Calculated properties

Within DFT-r2SCAN, LiTi3N4 (R-3m) is found to have a bulk modulus of 190 GPa.
Within DFT-r2SCAN, alpha-cadmium uranate is found to have a bulk modulus of 169 GPa.
MgVFe4Si2 (P4/mmm) was studied in DFT-r2SCAN, where its bulk modulus equals 229 GPa.
BiNbO$_{4}$ (bismuth niobate) (C2/c, #15) was studied in DFT-r2SCAN, where its bulk modulus equals 138 GPa.
Li$_{2}$MgI$_{4}$ (Pmn2$_{1}$, #31) was studied in r2SCAN+rVV10, where its bulk modulus equals 13 GPa.
Within DFT-r2SCAN, Co$_{4}$BeGaSi$_{2}$ (P4/mmm, #123) is found to have a bulk modulus of 226 GPa.
Cs2PbGeBr6 (P21/m) was studied in r2SCAN+rVV10, where its bulk modulus equals 13 GPa.
RbHI$_{2}$ (I4/mcm, #140) was studied in r2SCAN+rVV10, where its bulk modulus equals 12 GPa.
In the lab, ZnF2 (P42/mnm) shows a bulk modulus of 105.2 GPa (adiabatic). ZnF2 (Pa-3) was studied in DFT-r2SCAN, where its bulk modulus equals 132 GPa.
MgMnHf2N4 (I-4m2) was studied in DFT-r2SCAN, where its bulk modulus equals 194 GPa.
Within DFT-r2SCAN, Li4PdHg2Cd (R3m) is found to have a bulk modulus of 45 GPa.
Within DFT-r2SCAN, Y$_{2}$PaBH$_{4}$ (R3m, #160) is found to have a bulk modulus of 93 GPa.
BaI$_{2}$·H$_{2}$O (Pnma, #62) was studied in r2SCAN+rVV10, where its bulk modulus equals 24 GPa.
Within DFT-PBEsol, MgRh$_{2}$Ga (Fm$\bar{3}$m, #225) is found to have a bulk modulus of 176 GPa.
Ir$_{4}$HgP$_{12}$ (Im$\bar{3}$, #204) was studied in DFT-r2SCAN, where its bulk modulus equals 182 GPa.
Within DFT-PBEsol, Sn$_{9}$P$_{8}$S (I4/mmm, #139) is found to have a bulk modulus of 81 GPa.
Mo$_{2}$FeB$_{2}$ (molybdenum iron boride) (P4/mbm, #127) was studied in DFT-r2SCAN, where its bulk modulus equals 288 GPa.
LuYSc2O6 (Pmc21) was studied in DFT-r2SCAN, where its bulk modulus equals 180 GPa.
Experiment gives B2O3 (Cmc21) a bulk modulus of 169 GPa (powder, synchrotron X-ray diffraction in a diamond anvil cell). α-boron trioxide (P3$_{1}$21, #152) was studied in DFT-r2SCAN, where its bulk modulus equals 52 GPa.
Within DFT-r2SCAN, LaNi$_{2}$P$_{2}$ (I4/mmm, #139) is found to have a bulk modulus of 102 GPa.
Within DFT-r2SCAN, ErNb$_{4}$C$_{5}$ (R$\bar{3}$m, #166) is found to have a bulk modulus of 272 GPa.
Ba$_{4}$ZnSn$_{2}$WO$_{12}$ (P4/mmm, #123) was studied in DFT-r2SCAN, where its bulk modulus equals 143 GPa.
Within DFT-r2SCAN, Zr2Cu (I4/mmm) is found to have a bulk modulus of 114 GPa.
Within DFT-r2SCAN, Ni6Co6CeB6 (R-3m) is found to have a bulk modulus of 209 GPa.
Cs3MgI4Br (I4/mcm) was studied in r2SCAN+rVV10, where its bulk modulus equals 12 GPa.
Within DFT-r2SCAN, marcasite-type OsAs$_{2}$ is found to have a bulk modulus of 181 GPa.
KAg$_{3}$S$_{2}$ (P$\bar{3}$m1, #164) was studied in r2SCAN+rVV10, where its bulk modulus equals 19 GPa.
Y$_{3}$AlS$_{6}$ (R3, #146) was studied in DFT-r2SCAN, where its bulk modulus equals 79 GPa.
Zr$_{2}$TiNbSb$_{2}$ (P$\bar{4}$m2, #115) was studied in DFT-r2SCAN, where its bulk modulus equals 133 GPa.
CsRb(N3)2 (P4/mcc) was studied in DFT-r2SCAN, where its bulk modulus equals 19 GPa.
Within r2SCAN+U, Bi$_{2}$CoAlO$_{6}$ (R3, #146) is found to have a bulk modulus of 150 GPa.
Within r2SCAN+rVV10, LiCu$_{5}$Be(BF$_{4}$)F$_{12}$ (P1, #1) is found to have a bulk modulus of 59 GPa.